Computed values

* CSi11 (space group P3m1): MACE-MPA-0 (machine-learned potential) volume 18.9 Å³/atom
* cubic Bi1 Ga1 O3 (space group Pm$\bar{3}$m): MACE-MPA-0+D3(BJ) (machine-learned potential) volume 11.7 Å³/atom
* tetragonal Bi1 Ge1 In1 Te4 (space group I$\bar{4}$m2), under an applied pressure of 6 GPa: GGA-PBE volume 29.2 Å³/atom
* trigonal O2 Ti1 (space group P3$_2$21): GGA-PBE volume 20.0 Å³/atom [experimental value: O2 Ti1 (P42/mnm): volume 10.39 Å³/atom (300 K, diffraction)]
* WTi2VS8 (space group Cmm2): r2SCAN meta-GGA volume 18.8 Å³/atom
* orthorhombic I2 O1 Sr2 (space group Cmmm): WC volume 29.2 Å³/atom [experimental value: I2 O1 Sr2 (Ibam): volume 31.09 Å³/atom (173 K, diffraction)]
* NaYF4 (space group R-3m): GGA-PBE volume 14.3 Å³/atom
* orthorhombic Mg1 Pb1 S1 Se1 (space group Pmm2): PET-OMat-S (machine-learned potential) volume 26.7 Å³/atom